Computed values

[r2SCAN meta-GGA] InFeIr2O7 [Imma] (remark: not the ground state; doubtful): cell volume per atom = 10.9 A^3/atom
[SevenNet-0 (machine-learned potential)] Pb4SeS3 [Cmmm]: cell volume per atom = 27.8 A^3/atom
[DFT (PBEsol)] ScAuSn [P63mc]: cell volume per atom = 20.9 A^3/atom; vs lab value: ScAuSn (F-43m): volume 22.04 Å³/atom (diffraction)
[DFT-LDA] Li4Si2SeS5 [Cm]: cell volume per atom = 19.2 A^3/atom
[DFT (PBEsol)] delta-Pd2Al3 [P-3m1]: cell volume per atom = 15.8 A^3/atom
[HSE06 hybrid DFT] CsLiSeO4 [F-43m]: cell volume per atom = 19.4 A^3/atom
[PET-OMAD-S (machine-learned potential)] Li5Sc3 [Cmmm]: cell volume per atom = 20.5 A^3/atom
[r2SCAN meta-GGA] Ru4CuAl5 [P4/mmm]: cell volume per atom = 13.2 A^3/atom
[PET-MAD-S 1.6+D3(BJ) (machine-learned potential)] Ba2MgSO6 [Fm-3m]: cell volume per atom = 11.7 A^3/atom
[r2SCAN-L] Sr2Ni4MgZn5 [Cmmm]: cell volume per atom = 17.1 A^3/atom
[r2SCAN meta-GGA] Li3Sb [Immm]: cell volume per atom = 17.5 A^3/atom; vs lab value: Li3Sb (Fm-3m): volume 17.64 Å³/atom (diffraction)
[DFT (PBEsol)] HfZrCu6 [R-3]: cell volume per atom = 13.9 A^3/atom